Simulation summary

orthorhombic CdPtRh2O6 [No. 65]; WC; electronic density of states near the Fermi level (within about 0.4 eV) 0.635 states/eV per atom
hexagonal Ti5In(10-10) slab [No. 189], 17.5 Å thick film; rev-vdW-DF2 (remark: doubtful: it includes the strain energy of another functional's geometry); surface energy 2.29 J m-2
zinc-blende HgSe [F-43m], Co substituting for Hg, 1 in 27; DFT (PBEsol) (remark: doubtful: the moment doesn't fit the electron count, so bands are partly filled on this k-mesh); net spin magnetic moment per cell 2.75 μB; highest spin moment of any atom 2.038 μB
rhombohedral PtSSe [No. 166], free-standing 2D crystal, 2 monolayers; rVV10; ionisation energy 6.25 eV
orthorhombic Sc4AlInN6 [No. 65]; hybrid DFT (HSE06); bulk elastic modulus 215 GPa
Mg2RuH4 [Cmcm], Os substituting for Ru, 1 in 8; HISS; calculated maximum gap around the Fermi energy 2.000 eV; calculated E_LUMO − E_HOMO 2.000 eV
MgPtGa3 [I4mm]; HSEsol; electronic density of states near the Fermi level (within about 0.4 eV) 0.278 states/eV per atom
hexagonal TaWCN [No. 187]; HISS; electronic density of states near the Fermi level (within about 0.2 eV) 0.078 states/eV per atom
orthorhombic lithium hypomanganate [No. 31], F_{O} (site 1 of 3), x_F = 12.5%; DFT (r2SCAN); net spin magnetic moment per cell 5 μB; highest spin moment of any atom 2.427 μB
Nb2VS6 [P-31m]; rVV10; magnetization M 0.16 μB/atom
HfNbTi2C4 [Cm]; r²SCAN+D3(BJ)-ATM; formation energy per atom -1.00 eV per atom
Fe2Al [P-3m1], (0001) surface, 10.2 Å film; PBEsol+DMFT; largest long-lived d-shell local moment in the paramagnetic state 2.308 μB; largest instantaneous d-shell magnetic moment 2.540 μB
monoclinic Mg2TaN3 [No. 12], Zr_{Ta}, 1 out of 6; DFT (PBEsol); ΔE_sub 0.67 eV
orthorhombic silver antimony disulfide [No. 62]; hybrid DFT (HSE06); mean atomic volume 24.1 A^3/atom; vs observed: AgSbS2 (C2/c): volume 23.17 Å³/atom (diffraction)
monoclinic SnSi2N4 [No. 6], Sb_{Si} (site 3 of 4), 1 out of 8; hybrid DFT (HSE06); calculated E_LUMO − E_HOMO 1.300 eV; net spin magnetic moment per cell 1 μB; highest spin moment of any atom 0.322 μB
AlB2-type niobium diboride; optB88-vdW; electronic density of states near the Fermi level (within about 0.4 eV) 0.336 states/eV per atom
monoclinic RuCoNi(100) slab [No. 12], 10.5 Å thick film; DFT (r2SCAN); electronic density of states near the Fermi level (within about 0.2 eV) 1.114 states/eV per atom; spin polarization near the Fermi level -5.31 %; highest spin moment of any atom 2.059 μB
monoclinic V2NiSi2(001) slab [No. 12], 7.6 Å thick film; HSE03; work function 4.21 eV
rhombohedral NaLuSe2(11-20) slab [No. 166], 4.0 Å thick film; DFT (PBEsol); EA 3.06 eV
hexagonal Mn5Si3 [No. 193], Fe_{Mn} (15-fold site), 1 out of 20; DFT (r2SCAN); electronic density of states near the Fermi level (within about 0.4 eV) 0.925 states/eV per atom
monoclinic Y6C2N(010) slab [No. 12], 7.1 Å thick film; DFT (PBEsol); work function 2.87 eV
monoclinic ditin trisulfide [No. 11], free-standing 2D crystal, 1L nanosheet; DFT (LDA); EA 4.89 eV; vs observed: Sn2S3 (Pnma): electron affinity 3.56 eV (single crystal, 300 K, XPS and IPES)
ZrTiVN3 [P3m1]; DFT (LDA); electronic density of states near the Fermi level (within about 0.4 eV) 0.571 states/eV per atom
tetragonal CaIr4Si2(001) slab [No. 136], 5.7 Å thick film; DFT (r2SCAN); mean NN distance 2.433 Å; height difference between the highest and lowest nuclei in the film 3.941 Å; shortest interatomic distance 2.316 Å